{"compound": "Ge₃Se₂SnTe₂", "space_group": "Pm, no. 6", "method": "rev-vdW-DF2", "lattice constant a [Å]": 4.476, "lattice constant b [Å]": 4.131, "lattice constant c [Å]": 11.65, "density [g/cm³]": 5.778, "mean distance to the nearest neighbour [Å]": 2.709, "β of the conventional cell [°]": 91.01}
{"compound": "Al₃N₈Sc₃Y₂", "space_group": "Cm, no. 8", "system": "ε_biax = -0.8% in the (010) plane", "method": "r2SCAN", "lattice constant a [Å]": 9.856, "lattice constant b [Å]": 4.557, "lattice constant c [Å]": 9.279, "density [g/cm³]": 4.624, "mean distance to the nearest neighbour [Å]": 2.057, "shortest distance from N to its first shell of neighbours [Å]": 1.915}
{"compound": "O₄PbSn₃", "space_group": "Cm, no. 8", "system": "under 0.5 GPa pressure", "method": "rev-vdW-DF2", "lattice constant a [Å]": 5.086, "lattice constant b [Å]": 4.709, "lattice constant c [Å]": 11.93, "density [g/cm³]": 7.293, "mean distance to the nearest neighbour [Å]": 2.168, "shortest distance from Sn to its first shell of neighbours [Å]": 2.122}
{"compound": "Sc3AlN4", "space_group": "Cmmm", "method": "LDA", "lattice constant a [Å]": 6.128, "lattice constant b [Å]": 8.734, "lattice constant c [Å]": 3.075, "density [g/cm³]": 4.396, "mean distance to the nearest neighbour [Å]": 2.151, "shortest distance from Sc to its first shell of neighbours [Å]": 2.171}
{"compound": "Mn2Cu2GeSb", "space_group": "Pmm2", "system": "+1% biaxial strain in the (100) plane", "method": "PBEsol", "lattice constant a [Å]": 3.695, "lattice constant b [Å]": 3.872, "lattice constant c [Å]": 6.213, "density [g/cm³]": 8.057, "mean distance to the nearest neighbour [Å]": 2.531, "shortest distance from Cu to its first shell of neighbours [Å]": 2.513}
{"compound": "In₂O₆SnZn", "space_group": "P6̄m2, no. 187", "system": "under 4.5 GPa pressure", "method": "PBE", "lattice constant a [Å]": 3.523, "lattice constant c [Å]": 11.87, "density [g/cm³]": 6.634, "mean distance to the nearest neighbour [Å]": 2.042, "shortest distance from Sn to its first shell of neighbours [Å]": 1.977, "longest distance from Sn to its first shell of neighbours [Å]": 2.034}
{"compound": "SiGe", "space_group": "Pmma", "method": "PBEsol", "lattice constant a [Å]": 3.921, "lattice constant b [Å]": 3.919, "lattice constant c [Å]": 11.09, "density [g/cm³]": 3.926, "mean distance to the nearest neighbour [Å]": 2.392}
{"compound": "CdCu₃O₄", "space_group": "Pm, no. 6", "system": "ε_biax = +1.2% in the (001) plane", "method": "PBEsol", "lattice constant a [Å]": 5.241, "lattice constant b [Å]": 3.345, "lattice constant c [Å]": 5.464, "density [g/cm³]": 6.422, "mean distance to the nearest neighbour [Å]": 1.943, "shortest distance from O to its first shell of neighbours [Å]": 1.867}
{"compound": "Ge₂Si₃Sn₃", "space_group": "R3m, no. 160", "system": "under 0.5 GPa pressure", "method": "PBEsol", "lattice constant a [Å]": 4.176, "lattice constant c [Å]": 40.88, "density [g/cm³]": 4.725, "mean distance to the nearest neighbour [Å]": 2.508, "shortest distance from Sn to its first shell of neighbours [Å]": 2.571, "longest distance from Sn to its first shell of neighbours [Å]": 2.648}
{"compound": "InGaAlN3", "space_group": "P3m1", "method": "PBEsol", "lattice constant a [Å]": 3.268, "lattice constant c [Å]": 16.07, "density [g/cm³]": 5.667, "mean distance to the nearest neighbour [Å]": 1.963, "shortest distance from N to its first shell of neighbours [Å]": 1.871, "longest distance from N to its first shell of neighbours [Å]": 2.175}
{"compound": "LaNiSi", "space_group": "I41md", "system": "-3% biaxial strain in the (001) plane", "method": "r2SCAN", "lattice constant a [Å]": 4.063, "lattice constant c [Å]": 14.36, "density [g/cm³]": 6.325, "mean distance to the nearest neighbour [Å]": 2.607, "shortest distance from Si to its first shell of neighbours [Å]": 2.356, "longest distance from Si to its first shell of neighbours [Å]": 2.397, "experimental value": "unstrained LaNiSi (I41md): a = 4.178, c = 14.066 Å (powder XRD)"}
{"compound": "Mo₃N₄Nb", "space_group": "P6₃mc, no. 186", "system": "under 5 GPa pressure", "method": "PBEsol", "lattice constant a [Å]": 5.674, "lattice constant c [Å]": 5.652, "density [g/cm³]": 9.205, "mean distance to the nearest neighbour [Å]": 2.159, "mean distance from the Nb site to its 6 nearest neighbours [Å]": 2.174}